Calculated properties

| compound | space group | case | observed | method | remark | result |
|---|---|---|---|---|---|---|
| (110)-oriented BeSnAsP surface | Cc, no. 9 | - | - | r2SCAN+rVV10 | may be polar | surface energy σ 1.13 J m-2 |
| V5GaC2 | Immm | (010) surface | - | r2SCAN | - | electron work function 3.62 eV |
| InGaSeS | P$\bar{3}$m1, no. 164 | - | - | HSE06 | - | theoretical min. direct gap 1.56 eV |
| zincblende BeO | - | - | - | r2SCAN | - | (∂E$_{g}$/∂T)_V at T ≈ 300 K (fixed cell, r²SCAN phonons) -0.261 meV/K |
| Ag2BeSnS4 | I-42m | - | - | r2SCAN+rVV10 | - | hydrogenic donor binding energy 34.2 meV; effective donor Bohr radius a$_{D}$ 22.4 Å; static dielectric constant for point-charge screening 9.3 |
| Fe$_{2}$Al$_{3}$Si (iron aluminum silicide) | Fd$\bar{3}$m, no. 227 | - | - | r2SCAN | - | average formation energy E$_{f}$ for a vacancy set 0.85 eV |
| Al6Ge5 | R-3c | - | - | r2SCAN | - | density 3.95 g cm⁻³; ΔE vs. competing phases 45 meV per atom; E$_{coh}$ per atom 3.68 eV atom⁻¹ |
| LiSb$_{2}$Te$_{4}$ | R$\bar{3}$m, no. 166 | - | - | r2SCAN+rVV10 | - | mean atomic volume 29.8 Å3/atom |
| Ti$_{4}$SnN$_{2}$ (titanium tin nitride) | Cmcm, no. 63 | - | - | r2SCAN | - | shear modulus G 101 GPa; Young's modulus 255 GPa |
| (10$\bar{1}$)-oriented Ce$_{3}$GeTe$_{2}$ surface | C2/m, no. 12 | - | - | r2SCAN | - | electron work function 3.01 eV |
| monoclinic Sr₂CdWO₆ | - | - | - | r2SCAN+rVV10 | - | electron polaron level depth (E$_{CBM}$ − ε$_{pol}$) 1.49 eV; self-trapping energy E$_{ST}$ for electrons 0.55 eV |
| Mn-Fe-Ga compound Mn$_{4}$FeGa | Cmmm, no. 65 | - | - | r2SCAN | - | shear modulus G 63 GPa; Young's modulus 148 GPa |
| double perovskite Ba$_{2}$ScTaO$_{6}$ | Fm$\bar{3}$m, no. 225 | - | band gap 4.66 eV (powder, diffuse reflectance) | evGW0 | - | theoretical bandgap energy 5.50 eV |
| ZnMo8O10 | Cc | - | - | r2SCAN+U | - | maximum atomic magnetic moment μ$_{max}$ 1.65 μ_B; volume magnetization μ$_{0M}$ 0.19 T; ferromagnetic stabilization energy relative to the lowest competing magnetic order -265 meV per magnetic atom |
| MgCdTe$_{2}$ (magnesium cadmium telluride) | P3m1, no. 156 | - | - | HSE06 | - | theoretical bandgap energy 2.22 eV |
| MgSn$_{2}$O$_{3}$ (magnesium tin oxide) | R$\bar{3}$, no. 148 | - | - | r2SCAN | - | net spin moment 0.00 μB per atom |